Calculated properties

When SrZrC₄ (C2/m) is calculated with PBEsol, the wavenumber of the lowest-lying optical phonon at the Brillouin zone centre (negative if imaginary) is 105.3 1/cm.
When Nb₃Zr₂N₅ (R-3m) is calculated with MACE-MPA-0 (machine-learned potential), the wavenumber of the lowest-lying optical phonon at the Brillouin zone centre (negative if imaginary) is 55.66 1/cm.
When GeHf₂O₆ (C222) is calculated with MACE-MPA-0 (machine-learned potential), the wavenumber of the lowest-lying optical phonon at the Brillouin zone centre (negative if imaginary) is -65.81 1/cm.
When GaAlSb₂ (R3m) (-0.75% uniaxial strain along [0001]) is calculated with PBEsol, the wavenumber of the lowest-lying optical phonon at the Brillouin zone centre (negative if imaginary) is 42.81 1/cm.
We ran SevenNet-0 (machine-learned potential) on ZrWC₂ (P-6m2) and found that its wavenumber of the lowest-lying optical phonon at the Brillouin zone centre (negative if imaginary) is 102.4 1/cm.
When CuInSe2 (P-4m2) (-2% biaxial strain in the (001) plane) is calculated with PBEsol+D3, the wavenumber of the lowest-lying optical phonon at the Brillouin zone centre (negative if imaginary) is 41.71 1/cm.
We ran PBEsol on β-quartz silicon(IV) oxide (-0.8% biaxial strain in the (0001) plane) and found that its wavenumber of the lowest-lying optical phonon at the Brillouin zone centre (negative if imaginary) is -77.86 1/cm.
We ran PET-MAD-S 1.6 (machine-learned potential) on mercury(II) sulfide (P6₃mc) (+0.75% biaxial strain in the (0001) plane) and found that its wavenumber of the lowest-lying optical phonon at the Brillouin zone centre (negative if imaginary) is 18.32 1/cm.
When RbInCuN₂ (P-4m2) is calculated with SevenNet-0 (machine-learned potential), the wavenumber of the lowest-lying optical phonon at the Brillouin zone centre (negative if imaginary) is -111.0 1/cm.
We ran PBE on a 2D form of bismuth(III) iodide and found that its wavenumber of the lowest-lying optical phonon at the Brillouin zone centre (negative if imaginary) is 25.81 1/cm.
When CaMoO₃ (Cmcm) is calculated with PET-OMat-S (machine-learned potential) (remark: doubtful: it relaxed to a cell whose proportions differ from the given one's by over 8%), the wavenumber of the lowest-lying optical phonon at the Brillouin zone centre (negative if imaginary) is -437.8 1/cm.
When Sn₂HfTiO₆ (I4mm) is calculated with r2SCAN, the wavenumber of the lowest-lying optical phonon at the Brillouin zone centre (negative if imaginary) is -75.97 1/cm.
We ran WC on aluminium diboride (P6/mmm) (+2.25% biaxial strain in the (10-10) plane) and found that its wavenumber of the lowest-lying optical phonon at the Brillouin zone centre (negative if imaginary) is 258.5 1/cm.
We ran PET-OMat-S (machine-learned potential) on rutile germanium oxide and found that its wavenumber of the lowest-lying optical phonon at the Brillouin zone centre (negative if imaginary) is 110.8 1/cm.
We ran LDA on Ca₆SnBiN₂ (Fm-3m) and found that its wavenumber of the lowest-lying optical phonon at the Brillouin zone centre (negative if imaginary) is 82.58 1/cm.
We ran PET-OMat-S+D3(BJ) (machine-learned potential) on tetragonal silicon(IV) sulfide and found that its wavenumber of the lowest-lying optical phonon at the Brillouin zone centre (negative if imaginary) is 122.9 1/cm.
We ran MACE-MPA-0 (machine-learned potential) on Ni₃Pd (C2/m) and found that its wavenumber of the lowest-lying optical phonon at the Brillouin zone centre (negative if imaginary) is 97.62 1/cm.
When NaHgAs3O6 (R3) is calculated with PBEsol, the wavenumber of the lowest-lying optical phonon at the Brillouin zone centre (negative if imaginary) is 53.93 1/cm, the mean clamped-ion dielectric constant is 4.284 and the directionally averaged long-wavelength refractive index is 2.070.
When ScBN₂ (P-3m1) is calculated with PET-OMat-S (machine-learned potential), the wavenumber of the lowest-lying optical phonon at the Brillouin zone centre (negative if imaginary) is -667.2 1/cm.
We ran PET-OMAD-S (machine-learned potential) on PtInGa (F-43m) and found that its wavenumber of the lowest-lying optical phonon at the Brillouin zone centre (negative if imaginary) is 133.0 1/cm.
When AuNaTe₄ (P2/c) is calculated with PET-MAD-S 1.6 (machine-learned potential) (remark: doubtful: it relaxed to a cell whose proportions differ from the given one's by over 8%), the wavenumber of the lowest-lying optical phonon at the Brillouin zone centre (negative if imaginary) is 33.51 1/cm.
When MoCo2 (Fd-3m) is calculated with EAM (force field), the wavenumber of the lowest-lying optical phonon at the Brillouin zone centre (negative if imaginary) is 37.11 1/cm.
We ran PBE on ScGa₂AlN₄ (Pm) and found that its wavenumber of the lowest-lying optical phonon at the Brillouin zone centre (negative if imaginary) is 139.0 1/cm.
When ε-hafnium(II) hydride (I4/mmm) is calculated with PBEsol (remark: doubtful), the wavenumber of the lowest-lying optical phonon at the Brillouin zone centre (negative if imaginary) is 1078 1/cm.
When platinum disulphide (P-3m1) (-1% biaxial strain in the (0001) plane) is calculated with PBE+D3(BJ), the wavenumber of the lowest-lying optical phonon at the Brillouin zone centre (negative if imaginary) is 296.2 1/cm.
We ran PBEsol on a 2D form of ZrSnSe₃Te (+3% biaxial strain in its plane) and found that its wavenumber of the lowest-lying optical phonon at the Brillouin zone centre (negative if imaginary) is 41.41 1/cm.
When GaAlN2 (P3m1) (+1.5% biaxial strain in the (0001) plane) is calculated with PBEsol, the wavenumber of the lowest-lying optical phonon at the Brillouin zone centre (negative if imaginary) is 86.24 1/cm, the mean clamped-ion dielectric constant is 5.250, the directionally averaged long-wavelength refractive index is 2.291 and the birefringence Δn (ne − no) is 0.022. As measured, Al0.5Ga0.5N (alloy, P63mc) has an electronic permittivity of 4.4 (film, in the basal plane, infrared ellipsometry).
We ran SevenNet-l3i5 (machine-learned potential) on FePtCo₆ (P4/mmm) and found that its wavenumber of the lowest-lying optical phonon at the Brillouin zone centre (negative if imaginary) is 68.82 1/cm.
When Ag2ZnSiSe4 (I-4) is calculated with PBEsol, the wavenumber of the lowest-lying optical phonon at the Brillouin zone centre (negative if imaginary) is 20.68 1/cm.
We ran MACE-MPA-0 (machine-learned potential) on CdFe2O4 (I41/amd) (remark: doubtful) and found that its wavenumber of the lowest-lying optical phonon at the Brillouin zone centre (negative if imaginary) is 115.6 1/cm.
We ran PET-OMat-S (machine-learned potential) on Pt₄AuCuSn₂ (Amm2) and found that its wavenumber of the lowest-lying optical phonon at the Brillouin zone centre (negative if imaginary) is 35.70 1/cm.
We ran EAM (force field) on TiCuAl₂ (R3m) and found that its wavenumber of the lowest-lying optical phonon at the Brillouin zone centre (negative if imaginary) is 85.86 1/cm.